Rb3ClIBr in #44 was studied in MACE-MPA-0 (machine-learned potential), where its average volume per atom equals 43.6 Å3/atom. Cu6ZnAl in #187 was studied in r²SCAN, where its average volume per atom equals 12.0 Å3/atom. When Y2C (R-3m) is measured, the volume is 22.71 Å³/atom (diffraction). Within r²SCAN, diyttrium carbide electride is found to have an average volume per atom of 23.2 Å3/atom. Within MACE-MPA-0 (machine-learned potential), NaCeSe2 in #166 is found to have an average volume per atom of 28.2 Å3/atom. Within MACE-MPA-0+D3(BJ) (machine-learned potential), hafnium monosulfide (HfS) in #109 is found to have an average volume per atom of 16.8 Å3/atom. Measurements on PtS (P42/mmc) find a volume of 18.36 Å³/atom (diffraction). platinum monosulfide (PtS) in #131 was studied in DFT-LDA, where its average volume per atom equals 17.9 Å3/atom. Within r²SCAN, Y3ScS8 in #1 is found to have an average volume per atom of 22.2 Å3/atom. Within r²SCAN+rVV10, SrPdAl3 in #107 is found to have an average volume per atom of 20.7 Å3/atom. Within r²SCAN+rVV10, Ta2NiIrPt2Zn2 in #21 (-0.8% isotropic strain within the (001) plane) is found to have an average volume per atom of 14.4 Å3/atom. Ta5Mo3 in P4/mmm was studied in r²SCAN, where its average volume per atom equals 17.0 Å3/atom. Measurements on Ga2S3 (Cc) find a volume of 21.34 Å³/atom (294 K, diffraction). Ga2S3 in I41md was studied in SCAN+rVV10, where its average volume per atom equals 23.9 Å3/atom. Within SevenNet-l3i5 (machine-learned potential), Y2SbO2 in #139 is found to have an average volume per atom of 20.1 Å3/atom. PtTeCl2 in #11 was studied in rev-vdW-DF2 (remark: doubtful: it relaxed to a cell whose proportions differ from the given one's by over 8%), where its average volume per atom equals 26.0 Å3/atom. MnZnCl2 in #12 was studied in HISS, where its average volume per atom equals 29.7 Å3/atom. Within DFT-LDA, copper(I) tetracyanoborate (CuBC4N4) in #215 (-1.2% isotropic strain within the (111) plane) is found to have an average volume per atom of 14.9 Å3/atom. ordered Zr0.25Ti0.75Zn in #99 was studied in GGA-PBEsol, where its average volume per atom equals 15.8 Å3/atom. ZrNbMoRu in F-43m was studied in GGA-PBEsol, where its average volume per atom equals 16.5 Å3/atom. Within MACE-MPA-0 (machine-learned potential), BaSrBi2O2Te3 in #8 is found to have an average volume per atom of 30.5 Å3/atom. Within r²SCAN+SOC, HfAu2 in #191 is found to have an average volume per atom of 18.1 Å3/atom. Within SOGGA, TiNbP2 in P-3m1 is found to have an average volume per atom of 15.1 Å3/atom. Within HSE, Pt7Ni2 in #162 (at a pressure of 7.5 GPa) is found to have an average volume per atom of 14.2 Å3/atom. KCuCdS2 in #67 was studied in PET-OMAD-S (machine-learned potential), where its average volume per atom equals 23.6 Å3/atom. Within PET-OMAD-S (machine-learned potential), Ag5Cu3 in #123 is found to have an average volume per atom of 14.7 Å3/atom. ordered AuBr1.5Cl0.5 in #6 (at a pressure of 4 GPa) was studied in r²SCAN+rVV10, where its average volume per atom equals 22.9 Å3/atom.